With r²SCAN, we obtain for Cr3FeS4 in I-42m, no. 121 (remark: doubtful: the cell isn't fully relaxed) a mean atomic volume of 20.7 Å^3/atom.

Calculations on C11H20N2O3 in P1, no. 1 with SevenNet-0+D3(BJ) (machine-learned potential) yield a mean atomic volume of 8.1 Å^3/atom. When it is measured, the volume is 8.64 Å³/atom (298 K, diffraction).

With HSE06, we obtain for LiMgAl4 in F-43m, no. 216 a mean atomic volume of 18.5 Å^3/atom.

Calculations on PtZn2Ge in P63/mmc, no. 194 (+3% biaxial strain parallel to (0001)) with PBEsol yield a mean atomic volume of 16.5 Å^3/atom.

Calculations on TaW6Co in P4/mmm with PBEsol yield a mean atomic volume of 15.4 Å^3/atom.

Calculations on TiCo4Al3 in I4/mmm (at 9 GPa) with PET-OMat-S (machine-learned potential) yield a mean atomic volume of 11.4 Å^3/atom.

Calculations on Co4Ni3Ag in P-4m2, no. 115 with MACE-MPA-0 (machine-learned potential) yield a mean atomic volume of 11.8 Å^3/atom.

With PBEsol, we obtain for MnPt3 in P63/mmc a mean atomic volume of 14.6 Å^3/atom. In experiments on MnPt3 (Pm-3m), the volume is 14.80 Å³/atom (diffraction).